Calculated properties

EuWC2 (Pnma) / r2SCAN / formation energy -0.10 eV/atom
Ba2CoO4 (P2_1/c) / PBE0 / largest atomic moment 3.03 μB / magnetisation 0.00 T / lead of parallel spins over the best other order -5 meV per magnetic atom; vs observed: ordered moment = 2.69 μB (monoclinic, single crystal, for Co, 5 K, single-crystal neutron diffraction)